DFT results

formula & space group & case & method & remark & result & observed \\
\hline
Ba3Pd2Ag7 & C2/m & neutral Pd vacancy, 36-atom cell, from the pure elements & r²SCAN & - & E$_{form}$ 0.84 eV & - \\
CdSnO3 & Pnma & Bi substituting for Sn, 25% Bi & TM & - & theoretical largest gap near E$_F$ 0.833 eV; theoretical E$_{gap}$ (HOMO-LUMO) 0.000 eV & undoped CdSnO3 (Pnma): band gap = 3.0 eV (powder) \\
Zr$_3$Cr$_8$Al & No. 156 & neutral V$_{Zr}$ (next to 12 Cr and 4 Zr), 36 atoms/cell & HSE & - & density of electronic states g(E) within roughly 0.4 eV on either side of the Fermi level 0.749 states/eV per atom & - \\
Ca$_4$Zn$_3$In & No. 139 & - & r²SCAN+D3(BJ)-ATM & - & formation energy per atom -0.32 eV atom⁻¹ & - \\
Ca2NiC2 & P-3m1 & (010) surface, 8.9 Å film & vdW-DF-C09 & doubtful: it includes the strain energy of another functional's geometry & specific surface energy 1.06 J/m^2 & - \\
CaZn2Al2 & P4/nmm & (110) surface, 4.1 Å film & r²SCAN+D3(BJ) & - & work function Φ 3.63 eV & - \\
Sc$_9$ZrIn$_2$ & No. 123 & Hf$_{Sc}$ (site 1 of 4), 1 in every 18 substituted & WC & - & density of electronic states g(E) within roughly 0.4 eV on either side of the Fermi level 1.390 states/eV per atom & - \\
hexagonal lanthanum tribromide & - & Se$_{Br}$, 1 in every 18 substituted & GGA-PBEsol & - & M$_{tot}$ per cell 1 μ_B; maximum local spin moment 0.538 μ_B & - \\
CaMgInZn$_4$ & No. 119 & - & MS0 & - & density of electronic states g(E) within roughly 0.4 eV on either side of the Fermi level 0.343 states/eV per atom & - \\
MgV2Rh3 & P4/mmm & - & r²SCAN & - & density of electronic states g(E) within roughly 0.2 eV on either side of the Fermi level 1.075 states/eV per atom & - \\
InGeO$_3$(10$\bar{1}$0) surface & No. 162 & 9.2 Å thick & DFT-LDA & - & CBM depth below vacuum 4.76 eV & - \\
Ta$_2$Mo$_4$B$_3$C & No. 38 & - & GGA-PBEsol & - & formation energy per atom -0.31 eV atom⁻¹ & - \\
Zr$_3$Fe$_2$Au & - & (101) film, approximately 9 Å thick, indexed in the unit cell of the ordered structure & GGA-PBEsol & - & density of electronic states g(E) within roughly 0.2 eV on either side of the Fermi level 1.073 states/eV per atom & - \\
Cd$_3$Zn$_2$SeTe$_4$ & No. 119 & - & MACE-MPA-0 (machine-learned potential) & - & elastic stiffness c44 20.70 GPa; Voigt-Reuss-Hill Poisson ratio ν$_{VRH}$ 0.333; isotropic aggregate V$_P$ 3.347 km s⁻¹; speed of sound (shear waves, polycrystal) 1.674 km s⁻¹; Debye temperature from elastic constants 175.3 K & - \\
Cu7Al6 & R-3m & Co substituting for Cu (12-fold site), 1 in 28 & r²SCAN & - & density of electronic states g(E) within roughly 0.4 eV on either side of the Fermi level 0.300 states/eV per atom & - \\
CoPt$_5$(10$\bar{1}$0) surface & No. 189 & 12.3 Å thick & HSE & - & density of electronic states g(E) within roughly 0.2 eV on either side of the Fermi level 0.485 states/eV per atom; spin polarization ratio near the Fermi energy -55.05 %; maximum local spin moment 2.564 μ_B & - \\